DFT results

| Crystal | Space group | Case | Functional | Computed band gap E$_{g}$ [eV] | observed |
|---|---|---|---|---|---|
| ordered Sn$_{0.5}$Si$_{0.5}$O$_{2}$(010) surface | Cmmm, No. 65 | 9.8 Å film | r²SCAN+rVV10 | 1.7 | - |
| epsilon-InSe | - | 2D sheet, 2 layers | r²SCAN+rVV10 | 1.5 | InSe (P-6m2): optical gap 1.9 eV (film, 2 layers, 300 K, photoluminescence) |
| TaHfC$_{2}$(110) surface | P4/mmm, No. 123 | 4.5 Å film | optB88-vdW | 0.0 | - |
| Ba2SrCaTi4O12 | I4/mmm | - | PBE | 1.8 | - |
| WZrC$_{2}$(11-20) surface | P-6m2, No. 187 | 7.6 Å film | PBE | 0.0 | - |
| SnCdLa$_{2}$O$_{6}$(001) surface | P2$_{1}$/c, No. 14 | 12.0 Å film | PBE | 1.8 | - |
| NaBiS2 | R-3m | (11-20) surface, 16.1 Å film | PBEsol | 1.4 | NaBiS2 (alloy, Fm-3m): band gap 1.4 eV (nanostructure, optical absorption) |
| NbTaSe$_{3}$(010) surface | P2$_{1}$/m, No. 11 | 5.2 Å film | RPBE | 0.4 | - |
| PtSnS$_{4}$ | C2/m, No. 12 | 2D sheet, 2 layers | HSE06 | 1.9 | - |
| ordered Ga$_{0.8}$Al$_{0.2}$As(010) surface | Cm, No. 8 | 8.2 Å film | PBE | 1.1 | Ga0.8Al0.2As (alloy, F-43m): band gap 1.7 eV (film, host layers of quantum well solar cell) |
| Si$_{2}$N$_{2}$O | - | slab cut parallel to the (110) plane, about 9 Å thick, with Sb for the outermost N | HSE06@PBE | 1.2 | - |
| Ta$_{2}$MgO$_{6}$ | Pmn2$_{1}$, No. 31 | - | PBEsol | 3.1 | Ta2MgO6 (P42/mnm): band gap 4.28 eV (absorption edge in optical transmission) |
| B4 ZnO(10-10) surface | - | 5.6 Å film | HSE06@PBE | 3.0 | bulk ZnO (P63mc): band gap 3.2 eV (bulk) |
| OsMg$_{2}$H$_{6}$ | Fm-3m, No. 225 | - | PBE | 3.4 | - |
| Zr | Fm-3m | (111) surface, 7.7 Å film | r²SCAN | 0.0 | bulk Zr (phase not stated): band gap 0 eV (a metal, no gap) |
| SrCaPCl | P4/mmm | (110) surface, 6.1 Å film | PBEsol+D3(BJ) | 1.2 | - |